Calculated properties

ordered Sc0.5Ga0.5N in No. 166, substitutional Ca impurity at the Sc site (CaSc), x_Ca = 14.3% by GGA-PBEsol -> lattice constant a 3.126 Å, lattice constant c 14.81 Å, mean distance from the doped site to its 6 nearest neighbours 2.312 Å, change in volume per atom 1.779 %
alpha-cristobalite germanium(IV) oxide, substitutional Al impurity at the Ge site (AlGe), on 1 of 8 sublattice sites by GGA-PBE -> lattice constant a 5.154 Å, lattice constant c 7.271 Å, mean distance from the doped site to its 4 nearest neighbours 1.770 Å, change in volume per atom 2.327 %
Sn2Ge3Si7 in No. 8 by GGA-PBE -> lattice constant a 13.43 Å, lattice constant b 4.049 Å, lattice constant c 11.49 Å, density 3.831 g/cm³, mean distance to the nearest neighbour 2.430 Å, β of the conventional cell 115.2 °
Hg4ZnTe5 in R3m by r²SCAN -> lattice constant a 4.585 Å, lattice constant c 56.24 Å, density 7.325 g/cm³, mean distance to the nearest neighbour 2.787 Å, shortest distance between two atoms 2.653 Å
ZrTa4C5 in R-3m, Mn substituting for Zr, 1 in 4 by GGA-PBE -> lattice constant a 3.177 Å, lattice constant c 39.07 Å, mean distance from the doped site to its 6 nearest neighbours 2.234 Å, change in volume per atom -1.279 %
ordered AlP0.6As0.4 in No. 160, substitutional S impurity at the As site (SAs) (site 1 of 2), on 1 of 8 sublattice sites by GGA-PBE -> lattice constant a 3.948 Å, lattice constant c 48.17 Å, mean distance from the doped site to its 4 nearest neighbours 2.457 Å, change in volume per atom -0.996 %
zirconium tantalum carbide (ZrTa3C4) in No. 11 by GGA-PBE -> lattice constant a 7.841 Å, lattice constant b 3.199 Å, lattice constant c 7.850 Å
ordered NiGe0.25Si0.75 in No. 146, substitutional Pd impurity at the Ni site (PdNi) (next to 1 Ge, 6 Ni and 6 Si), x_Pd = 6.25% by GGA-PBEsol -> lattice constant a 6.387 Å, lattice constant c 7.969 Å, mean distance from the doped site to its 13 nearest neighbours 2.661 Å, change in volume per atom 1.643 %
ordered Si2.5Ge0.5C2 in No. 8, substitutional P impurity at the Si site (PSi) (site 3 of 5), on 1 of 15 sublattice sites by GGA-PBEsol -> lattice constant a 10.80 Å, lattice constant b 3.120 Å, lattice constant c 8.052 Å, mean distance from the doped site to its 3 nearest neighbours 1.835 Å, change in volume per atom -0.584 %
Ga3PAs2 in P3m1, Se substituting for As (site 1 of 4), 1 in 12 by DFT-LDA -> lattice constant a 3.946 Å, lattice constant c 19.15 Å, mean distance from the doped site to its 4 nearest neighbours 2.514 Å, change in volume per atom 1.359 %
ordered In0.25Ga0.75P in No. 160, substitutional Te impurity at the P site (TeP) (site 1 of 4), on 1 of 16 sublattice sites by GGA-PBEsol -> lattice constant a 3.954 Å, lattice constant c 38.95 Å, mean distance from the doped site to its 4 nearest neighbours 2.736 Å, change in volume per atom 2.836 %
ordered Hf0.25Zr0.75Si2 in No. 21, substitutional W impurity at the Zr site (WZr) (next to 10 Si and 4 Zr), x_W = 16.7% by GGA-PBE -> lattice constant a 5.043 Å, lattice constant b 8.894 Å, lattice constant c 8.605 Å, mean distance from the doped site to its 14 nearest neighbours 2.940 Å, change in volume per atom -2.764 %
niobium iron antimonide in No. 216 by GGA-PBE -> lattice constant a 5.954 Å [experiment: a = 5.949 Å (polycrystal, 95.1% dense, X-ray diffraction)]
ordered Zr0.5Hf0.5O2 in No. 11, substitutional In impurity at the Zr site (InZr), on 1 of 4 sublattice sites by GGA-PBEsol -> lattice constant a 5.812 Å, lattice constant b 3.452 Å, lattice constant c 7.409 Å, mean distance from the doped site to its 7 nearest neighbours 2.219 Å, change in volume per atom 1.205 %
Na3SbO3 in No. 217 by GGA-PBEsol -> lattice constant a 9.485 Å
calcium subnitride in No. 166, substitutional C impurity at the N site (CN), x_C = 8.33% by GGA-PBEsol -> lattice constant a 3.580 Å, lattice constant c 19.11 Å, mean distance from the doped site to its 6 nearest neighbours 2.453 Å, change in volume per atom 1.587 %